First-principles data

## RbAsSe2 (Pbcm)
r2SCAN+rVV10 results
formation energy from the elements: -0.70 eV atom⁻¹

## Ag2ZnTeI2 (Pmn21, orthorhombic)
r2SCAN+rVV10 results
average electron effective mass: 0.17 m₀

## ScPd5H4 (Cmmm, orthorhombic)
PBEsol results
electron-phonon resistivity at 300 K: 41.7 micro-ohm cm

## paraelectric SbSI
r2SCAN+rVV10 results
calculated Kane energy parameter of the lowest vertical band-to-band transition: 0.27 eV
calculated energy of the absorption threshold above the fundamental gap: 0.11 eV

## NaPd3Tl5 (P6/mmm, hexagonal)
r2SCAN results
volume per atom: 24.2 Å^3/atom

## K2LiVO4 (I-4, tetragonal)
r2SCAN results
volumetric mass density: 2.77 g/cm3
formation energy ΔE_cp relative to the most competing phases: 28 meV atom⁻¹
E_coh per atom: 4.84 eV atom⁻¹

## CdGa2Ge2Te2Br2 (P-3m1, trigonal)
r2SCAN+D4 results
volumetric mass density: 5.26 g/cm3
formation energy ΔE_cp relative to the most competing phases: 3 meV atom⁻¹

## OsO2Cl (P4/mmm)
r2SCAN results
photon-energy span of the hyperbolic band: 0.00 eV
metric chroma (C*): 26
L*: 94
CIELAB a*: -3
colour coordinate b*: 26
smallest eigenvalue of the plasma frequency tensor: 3.92 eV

## CaZnNI (Cmcm, orthorhombic)
r2SCAN results
calculated lowest direct bandgap: 2.87 eV

## NaOH (R3m, rhombohedral)
r2SCAN results
formation energy from the elements: -1.38 eV atom⁻¹
observed: NaOH (Cmcm): formation enthalpy = -425.61 kJ/mol (298.15 K)

## K2PbSnSb2 (P3m1, trigonal)
r2SCAN+rVV10 results
average electron effective mass: 0.21 m₀

## LiHf2N3 (Immm)
PBE results
calculated lowest direct bandgap: 1.30 eV

## β-PdZn (P4/mmm, tetragonal)
r2SCAN+rVV10 results
volume per atom: 13.7 Å^3/atom
observed: volume = 14.06 Å³/atom (diffraction)

## ZrOF2·2H2O (Pnnm, orthorhombic)
r2SCAN+rVV10 results
formation energy from the elements: -2.17 eV atom⁻¹

## LiF (Fm-3m, cubic)
r2SCAN results
elastic shear modulus: 58 GPa
modulus of elasticity: 139 GPa
observed: shear modulus = 48.82 GPa (NaCl structure, polycrystal, 298 K, Voigt-Reuss-Hill average of single-crystal constants, from single-crystal elastic constants), Young's modulus = 110 GPa

## SeO2 (P41, tetragonal)
r2SCAN+rVV10 results
magnetic moment per atom: 0.00 μB/atom

## Cs3AuCN2 (Pmmm)
r2SCAN+rVV10 results
energy separation to the next band at the valence band maximum: 0.12 eV
smallest vertical gap to the next band up among states near the conduction band edge: 1.88 eV
smallest direct gap between the top two valence bands near the band edge: 0.01 eV

## KNa2GaO3 (Pnma, orthorhombic)
r2SCAN results
volumetric mass density: 3.34 g/cm3
formation energy ΔE_cp relative to the most competing phases: -10 meV atom⁻¹
E_coh per atom: 3.87 eV atom⁻¹

## Sr(OH)2·H2O (Pmc21)
HSE06 results
calculated lowest direct bandgap: 6.31 eV

## Rb2Ca2TeO6 (C2/m, monoclinic)
AMSET (r2SCAN's bands fitted to HSE06's, with spin-orbit coupling) results
hole drift mobility μ computed using AMSET at a carrier density of 10¹⁹ cm⁻³ and 300 K: 1 cm² V⁻¹ s⁻¹
hole POP scattering rate at 300 K (undoped crystal): 461.5 per ps
polar optical phonon (POP) fraction of intrinsic hole scattering at 300 K: 95 %

## LiScTe2 (I41/amd, tetragonal)
r2SCAN results
calculated lowest direct bandgap: 0.69 eV

## Sr2OF2 (P3m1)
r2SCAN results
volumetric mass density: 4.63 g/cm3
formation energy ΔE_cp relative to the most competing phases: 102 meV atom⁻¹
E_coh per atom: 5.27 eV atom⁻¹

## ThAsTe (I4/mmm, tetragonal)
phonons alone in PBEsol, at 300 K results
electron mean free path at 300 K: 6.2 nm

## Li3(N3)2Cl (C2/m, monoclinic)
r2SCAN+rVV10 results
elastic shear modulus: 13.9 GPa
modulus of elasticity: 37.2 GPa